DFT results

AM05 run on Ti6BSi2 (space group P-62m, No. 189), [1-100], [0001] shear strain component = +1.5% finished: density of states at the Fermi level = 0.607 states/eV per atom
GGA-PBEsol run on LaAl2Ge2 (space group P-3m1, No. 164), under biaxial strain of +0.75% in the (0001) plane finished: strain normal to the (0001) plane = -0.651 %
PET-OMat-S (machine-learned potential) run on Nb2Cr2CN (space group P4mm, No. 99), -3% strain applied along the [100] axis finished: volume = 11.4 Å³/atom
MACE-MPA-0 (machine-learned potential) run on LiH (space group P63/mmc) (remark: without LO-TO splitting) finished: highest zone-center phonon = 930 cm-1 [measured: LiH (Fm-3m): highest zone-centre phonon 590.4 cm⁻¹ (zone-centre TO phonon)]
GGA-PBE run on cesium strontium bromide (space group P1, No. 1) finished: electron effective mass = 0.37 m_e
GGA-PBE run on Mn2PBr (space group Cm, No. 8), [100] axis strained by +2%, remaining dimensions unchanged finished: mean distance to the nearest neighbour = 2.415 Å, shortest distance from P to its first shell of neighbours = 2.349 Å, longest distance from P to its first shell of neighbours = 2.491 Å
GGA-PBEsol run on Y6ScAlN8 (space group C2/m), -1% biaxial strain in the (001) plane finished: longest distance from N to its first shell of neighbours = 2.419 Å, strain normal to the (001) plane = 0.609 %
GGA-PBE run on YGaN2 (space group P-4m2, No. 115), -0.75% strain applied along the [001] axis finished: hole mass (harmonic mean over directions) = 1.480 m_e, energy relative to the unstrained cell = 0.201 meV/atom, uniaxial stress, positive in tension = -0.545 GPa
PET-OMAD-S (machine-learned potential) run on WMoS2Se2, sheet, +3.2% biaxial strain in its plane finished: lowest optical phonon at the zone centre (negative if imaginary) = 60.38 cm⁻¹
GGA-PBEsol run on Hg3GaN (space group Pm-3m, No. 221) finished: density = 11.07 g/cm³, mean distance to the nearest neighbour = 2.537 Å, lattice constant a = 4.686 Å, mean distance from the Hg site to its 2 nearest neighbours = 2.343 Å
GGA-PBE run on Ru7Co (space group Pmmm, No. 47), under biaxial strain of +0.8% in the (001) plane finished: volume = 13.6 Å³/atom
GGA-PBE run on iron dibromide, two-dimensional crystal, constrained to the CuBr2 lattice (remark: without LO-TO splitting) finished: highest zone-center phonon = 258 cm-1
GGA-PBE run on α-gallium mononitride, under biaxial strain of +3.6% in the (0001) plane finished: calculated smallest direct gap = 1.252 eV [measured: unstrained GaN (P63mc): band gap 3.39 eV (300 K)]
GGA-PBEsol run on ordered Hf0.25Zr0.25Ti0.5O2 (space group C222, No. 21), +1.5% (001) biaxial strain, out-of-plane dimension fixed finished: energy relative to the unstrained cell = 6.432 meV/atom, mean in-plane stress, positive in tension = 5.647 GPa
GGA-PBE run on Ge2SiN4 (space group Cc), +2.4% shear strain between [100] and [010] finished: electron effective mass = 0.29 m_e
r²SCAN run on SnSi7 (space group P3m1) finished: volume = 21.7 Å³/atom
DFT-LDA run on ordered In0.25Ga0.5Al0.25Sb (space group R3m, No. 160) (remark: doubtful) finished: elastic constant C44 = 26.39 GPa, Poisson's ratio (Hill average) = 0.266, Vickers hardness (empirical estimate) = 4.317 GPa, longitudinal speed of sound in a polycrystal = 4.066 km/s, transverse speed of sound in a polycrystal = 2.296 km/s, elastic Debye temperature = 246.3 K
WC run on RbTlBr4 (space group P21/c, No. 14) finished: calculated band gap = 0.93 eV
MACE-MPA-0 (machine-learned potential) run on In4P2AsSb (space group R3m) finished: formation energy = -0.17 eV/atom
MACE-MPA-0 (machine-learned potential) run on Lu2PN (space group P4/mmm, No. 123) finished: volume = 17.6 Å³/atom
GGA-PBEsol run on rock-salt rubidium bromide, under biaxial strain of +1.5% in the (110) plane finished: volume = 40.2 Å³/atom [measured: unstrained RbBr (Fm-3m): volume 40.65 Å³/atom (diffraction)]
r²SCAN run on LaBiAl2O6 (space group R32, No. 155) finished: electron effective mass = 0.34 m_e
DFT-LDA run on barium aluminum tantalate (space group Fm-3m, No. 225) finished: hole mass (harmonic mean over directions) = 1.141 m_e
GGA-PBE run on MoP (space group P-6m2) finished: lowest optical phonon at the zone centre (negative if imaginary) = 392.7 cm⁻¹
GGA-PBE run on ordered Sn0.5Ge0.25Si0.25O2 (space group Pm, No. 6) finished: lattice constant a = 4.554 Å, lattice constant b = 3.041 Å, lattice constant c = 9.264 Å, density = 6.033 g/cm³, mean distance to the nearest neighbour = 1.918 Å, β of the conventional cell = 90.52 °
revTPSS run on GeSiO4 (space group P321) (remark: doubtful: it includes the strain energy of another functional's geometry) finished: formation energy = -2.14 eV/atom
r²SCAN+rVV10 run on WVO4 (space group Cmmm, No. 65), under biaxial strain of +2% in the (001) plane finished: density of states within about 0.2 eV of the Fermi level = 0.525 states/eV per atom
PBE+D3(BJ) run on Sc2PCl2Br (space group P2/m, No. 10) finished: electron effective mass = 2.99 m_e
SevenNet-0 (machine-learned potential) run on MnTi2SnO6 (space group R3, No. 146), under biaxial strain of +0.5% in the (0001) plane finished: energy relative to the unstrained cell = 0.482 meV/atom, mean in-plane stress, positive in tension = 1.280 GPa
GGA-PBEsol run on H2HgSiO4 (space group Pm) finished: hole mass (harmonic mean over directions) = 1.293 m_e
GGA-PBEsol run on cobalt monoaluminide (space group P63/mmc, No. 194), collinear AFM, moments changing sign from one (11-20) plane to the next finished: volume = 11.9 Å³/atom
LAK run on rhombohedral indium sesquioxide, under biaxial strain of +3.6% in the (0001) plane finished: energy relative to the unstrained cell = 29.90 meV/atom, mean in-plane stress, positive in tension = 10.61 GPa